Calculations on MgMn3O4 (P-4m2) with DFT (PBE) yield a largest atomic moment of 3.67 μB, a magnetisation of 0.00 T and a lead of parallel spins over the best other order of -361 meV per magnetic atom.

Experimentally, LaFeO3 (Pnma) has an ordered moment of 4.4 μB (for Fe, at 110 K, by neutron diffraction, on a polycrystal). Experimentally, LaFeO3 (orthoferrite (perovskite), Pnma) has a saturation magnetisation of 0.00829 T (298 K, weak net moment of canted antiferromagnet). With DFT (r2SCAN), we obtain for rhombohedral lanthanum ferrite a largest atomic moment of 3.79 μB, a magnetisation of 0.00 T and a lead of parallel spins over the best other order of -326 meV per magnetic atom.

With DFT (PBE), we obtain for Li2CePb3 (P-3m1, No. 164) a largest atomic moment of 0.75 μB, a magnetisation of 0.00 T, a size of the spin polarisation at Fermi level of 0.0 % and a lead of parallel spins over the best other order of -7 meV per magnetic atom.

With r²SCAN+U+rVV10, we obtain for Cs3Mo2Cl9 (R3m, No. 160) a largest atomic moment of 2.05 μB, a magnetisation of 0.00 T and a lead of parallel spins over the best other order of -46 meV per magnetic atom.